[PBEsol] MnFeNi6 in P4/mmm: lattice constant a = 3.498 Å, lattice constant c = 7.006 Å, density = 8.968 g/cm³, mean distance to the nearest neighbour = 2.461 Å, mean distance from Fe to its 12 nearest neighbours = 2.462 Å
[PBEsol] Sr2HfNbO6 in #123: lattice constant a = 4.058 Å, lattice constant c = 8.129 Å, density = 6.732 g/cm³, mean distance to the nearest neighbour = 2.188 Å, mean distance from Hf to its 6 nearest neighbours = 2.039 Å
[PBE] Ta2Co in #140: lattice constant a = 6.126 Å, lattice constant c = 4.976 Å, density = 14.97 g/cm³, mean distance to the nearest neighbour = 2.572 Å, shortest distance between two atoms = 2.488 Å; vs experimental value: a = 6.116, c = 4.969 Å (diffraction)
[PBEsol] Zr3TaC4 in #221, Hf(Zr), on 1 of 12 sublattice sites: lattice constant a = 4.599 Å, mean distance from the doped site to its 6 nearest neighbours = 2.288 Å, change in volume per atom = -0.236 %
[PBE] GeSe2, Bi substituting for Ge in a sheet, 1 in 12: lattice constant a = 3.661 Å, height between the outermost atoms = 3.175 Å, mean distance from the doped site to its 6 nearest neighbours = 2.876 Å, change in area per atom = 1.872 %
[PBEsol] CrO2, (001) film, about 7 Å thick: lattice constant a = 6.214 Å, lattice constant b = 6.214 Å, mean distance to the nearest neighbour = 1.776 Å, height between the outermost atoms = 6.234 Å
[LDA] low cristobalite (SiO2): lattice constant a = 4.957 Å, lattice constant c = 6.885 Å, density = 2.359 g/cm³, mean distance to the nearest neighbour = 1.613 Å, shortest distance between two atoms = 1.613 Å; vs experimental value: a = 4.969, c = 6.925 Å (α-cristobalite), density 2.26 g/cm³ (cristobalite, X-ray density, phase in fly ash sintered at 1200 C, X-ray diffraction)
[PBEsol] Hf2Ta3C5 in #12, P(C) (next to 6 Hf), on 1 of 15 sublattice sites: lattice constant a = 5.565 Å, lattice constant b = 3.213 Å, lattice constant c = 13.25 Å, mean distance from the doped site to its 6 nearest neighbours = 2.437 Å, change in volume per atom = 2.709 %
[PBEsol] Ba2LaRuO6 in #148: lattice constant a = 6.055 Å, lattice constant c = 14.55 Å
[PBE+D3(BJ)] W3ReS6Se2 in #8: lattice constant a = 12.44 Å, lattice constant b = 3.166 Å, lattice constant c = 10.95 Å, density = 8.468 g/cm³, mean distance to the nearest neighbour = 2.424 Å, β of the conventional cell = 98.32 °
[PBEsol] In2Al2S5O in #5, Sn(In), 12.5% Sn doping: lattice constant a = 10.74 Å, lattice constant b = 6.146 Å, lattice constant c = 6.413 Å, mean distance from the doped site to its 6 nearest neighbours = 2.616 Å, change in volume per atom = 0.695 %
[PBE] ordered Mg0.6Zn0.4O in #166, Cu(Mg) (site 2 of 2), on 1 of 12 sublattice sites: lattice constant a = 3.032 Å, lattice constant c = 37.10 Å, mean distance from the doped site to its 6 nearest neighbours = 2.167 Å, change in volume per atom = 0.088 %
[PBEsol] Ga4Al2P5As in #8, Sn(Ga) (site 1 of 4), 12.5% Sn doping: lattice constant a = 14.46 Å, lattice constant b = 3.933 Å, lattice constant c = 9.260 Å, mean distance from the doped site to its 4 nearest neighbours = 2.557 Å, change in volume per atom = 2.431 %
[PBEsol] ordered Ge0.875Si0.125 in #156, Mn(Si), on 1 of 4 sublattice sites: lattice constant a = 3.999 Å, lattice constant c = 13.05 Å, mean distance from the doped site to its 4 nearest neighbours = 2.406 Å, change in volume per atom = 0.260 %
[PBE] LaOBiS2, atomically thin sheet: lattice constant a = 4.036 Å, mean distance to the nearest neighbour = 2.529 Å, height between the outermost atoms = 11.23 Å, mean distance from S to its nearest neighbour = 2.692 Å
[PBE] InAlPSb in #156: lattice constant a = 4.248 Å, lattice constant c = 7.118 Å, density = 4.396 g/cm³, mean distance to the nearest neighbour = 2.581 Å, shortest distance between two atoms = 2.532 Å